Calculated properties

| Crystal | Symmetry | System | Functional | Remark | Result | measured |
|---|---|---|---|---|---|---|
| Y₂Fe₂CSn₂ | C2/m | - | r2SCAN meta-GGA | - | DOS within ~0.2 eV of E_F 0.557 states/eV per atom; arithmetic mean of the Voigt and Reuss shear moduli 49.82 GPa; E_Hill 128.4 GPa; Poisson's ratio from the Hill-averaged bulk and shear moduli 0.289; longitudinal wave speed c_L in a polycrystal 4.937 km s⁻¹; transverse sound velocity v_t of the polycrystalline aggregate 2.689 km s⁻¹ | - |
| La4Ag3Sn | I4/mmm | (100) surface, 13.5 Å film | DFT-LDA | - | DOS within ~0.2 eV of E_F 1.141 states/eV per atom | - |
| Fe2Ir | C2/m | - | r2SCAN meta-GGA | - | DOS within ~0.2 eV of E_F 0.682 states/eV per atom; degree of spin polarisation around E_F -24.75 %; largest single-site spin moment (m_max) 3.050 μB | - |
| CaNiIn₂ | Cmcm | - | HSE06 hybrid DFT | - | DOS within ~0.2 eV of E_F 0.359 states/eV per atom | - |
| Ca₅ZnIn₄ (110) | P4/mmm | 5.3 Å thick layer | DFT (PBEsol) | doubtful: the cells may differ in a second way, such as a distortion that only some of them made, so their differences needn't come from the stated change | DOS within ~0.2 eV of E_F 0.687 states/eV per atom | - |
| CoNiSi (001) | Pnma | 10.5 Å thick layer | DFT-LDA | - | DOS within ~0.2 eV of E_F 0.955 states/eV per atom | - |
| Nb₂AgF₁₂ | P1̄ | 2D sheet, 1-layer | r2SCAN-L | - | DOS within ~0.2 eV of E_F 0.376 states/eV per atom | - |
| YRhPO | P4/nmm | - | r2SCAN meta-GGA | - | DOS within ~0.2 eV of E_F 0.485 states/eV per atom | - |
| Sc₃Ir₂In₃ | - | (101̄0)-oriented film, thickness t ≈ 13 Å (ordered-cell indices), Mg substitution at the outermost Sc sites | DFT (PBEsol) | - | DOS within ~0.2 eV of E_F 0.654 states/eV per atom | - |
| W₂Pt₄Ni₃ | - | (100)-oriented film, thickness t ≈ 8 Å (ordered-cell indices), Co substitution at the outermost Ni sites | DFT (PBEsol) | - | DOS within ~0.2 eV of E_F 0.880 states/eV per atom; degree of spin polarisation around E_F -34.56 %; largest single-site spin moment (m_max) 1.540 μB | - |
| MnCoGe | P6̄2m | - | HSE06 hybrid DFT | - | DOS within ~0.2 eV of E_F 0.155 states/eV per atom; degree of spin polarisation around E_F 95.72 %; largest single-site spin moment (m_max) 3.832 μB | MnCoGe (hexagonal Ni2In-type, P63/mmc): ordered moment = 2.4 μB (for Mn, NMR) |
| RhGa₄ (110) | P4̄2₁c | 10.5 Å thick layer | BLYP | - | DOS within ~0.2 eV of E_F 0.308 states/eV per atom | - |